DFT results

Within PET-MAD-S 1.6 (machine-learned potential), the neutral point defect v_Ir (site 2 of 3) in orthorhombic Ta3Ir5 in Cmmm (32-site supercell, μ_Ir at the Ir-rich limit) is found to have a defect formation energy of 3.56 eV. InAlPSb in P3m1 was studied in HSE06 hybrid DFT, where its computed smallest direct gap equals 0.460 eV and its hole mass (harmonic mean over directions) equals 0.205 m_e. Within vdW-DF2, a sheet of TaWS3Se in Pm (2 layers) is found to have a cleavage energy of 0.32 J/m². The point defect Mn_In in trigonal indium antimonide in P3m1 (1 in every 18 substituted) was studied in DFT (PBEsol) (remark: doubtful: the moment doesn't fit the electron count, so bands are partly filled on this k-mesh), where its computed gap between filled and empty levels equals 0.000 eV. a (10-10)-oriented hexagonal Ti2NiAl3 surface in P6_3/mmc (4.4 Å thick film) was studied in HSE06 hybrid DFT (remark: doubtful), where its work function equals 4.31 eV. The point defect In_V in zircon-type lanthanum vanadate (1 in every 6 substituted) was studied in DFT (PBEsol) (remark: doubtful: the moment doesn't fit the electron count, so bands are partly filled on this k-mesh), where its net spin moment of the cell equals 0.660 μB and its largest spin moment on one atom equals 0.053 μB. Within MS0, tetragonal ScRuCoP2 in I-4m2 (remark: doubtful: it includes the strain energy of another functional's geometry) is found to have an energy of formation of -0.89 eV per atom. monoclinic In5GaAsPSb4 in Cm was studied in SCAN (remark: doubtful: it includes the strain energy of another functional's geometry), where its energy of formation equals -0.19 eV per atom. The neutral point defect v_Pt (site 3 of 3) in rhombohedral SrPt3 in R-3m (supercell of 36 atoms) was studied in vdW-DF-cx, where its density of states within about 0.4 eV of the Fermi level equals 0.603 states/eV per atom. Nb9Ni2Pt16 in C2/m (far pair) was studied in r2SCAN meta-GGA, where its shortest distance between the two Ni atoms equals 4.837 Å. A neutral S interstitial in SrAg2SnS3Se in P1 (32-atom cell) was studied in r2SCAN meta-GGA, where its largest shift of a host atom equals 0.591 Å. a (001)-oriented tetragonal NbNiGe surface in I4/mmm (12.9 Å thick film) was studied in r²SCAN-L, where its computed band gap equals 0.00 eV. Within rVV10, a 2D form of orthorhombic GaSBr in Pmn2_1 (1 ML) is found to have an electron affinity of 4.66 eV. a (100)-oriented monoclinic MnFeSi2 surface in P2_1 (13.3 Å thick film) was studied in DFT (PBEsol), where its work function equals 4.26 eV. Within r2SCAN meta-GGA, Mo substituting for W in Nb3WC4 in R-3m (1 in 4) is found to have a density of states within about 0.4 eV of the Fermi level of 0.370 states/eV per atom. a (001)-oriented orthorhombic PtPd8Sn2 surface in Immm (11.8 Å thick film) was studied in HISS (remark: doubtful: it includes the strain energy of another functional's geometry), where its surface energy equals 1.45 J/m². Within DD-RSH-CAM, the point defect Ru_Bi in skippenite (Bi2Se2Te) (1 in every 14 substituted) (remark: doubtful) is found to have a computed widest gap near the Fermi level of 0.785 eV, a computed gap between filled and empty levels of 0.785 eV and a largest spin moment on one atom of 0.704 μB. In experiments on undoped Bi2Se2Te (alloy, R-3m), the band gap is 0.25 eV (ARPES at 10-80 K). Within DFT (PBEsol), a neutral As vacancy in CoNiAs in Pnma (24-atom cell) is found to have a mean outward shift of the defect site's first shell of neighbours of -0.102 Å and a largest shift of a host atom of 0.498 Å. The point defect Ga_In in trigonal NbVInC in P-3m1 (25% Ga substitution) was studied in r2SCAN meta-GGA, where its density of states within about 0.4 eV of the Fermi level equals 0.539 states/eV per atom. Within vdW-DF2, a (110)-oriented monoclinic CuSnBiTe3 surface in P2_1/m (7.7 Å thick film) (remark: doubtful: it includes the strain energy of another functional's geometry) is found to have a surface energy of 0.21 J/m². The neutral point defect Pd_Cr in tetragonal CrPd6Sn in P4/mmm (32-atom supercell, referenced to the pure elements) was studied in MACE-MPA-0 (machine-learned potential), where its defect formation energy equals 0.22 eV. Within DFT (PBEsol), hexagonal TaMo3C2N2 in P-6m2 is found to have a computed band gap of 0.00 eV. Within r2SCAN meta-GGA, a (110)-oriented tetragonal Rh4Ni surface in I4/m (12.5 Å thick film) is found to have a surface energy of 2.73 J/m². The (100) surface of BaAu2BiSb in P4/nmm (4.9 Å film) was studied in r²SCAN+rVV10 (remark: doubtful), where its work function equals 3.38 eV.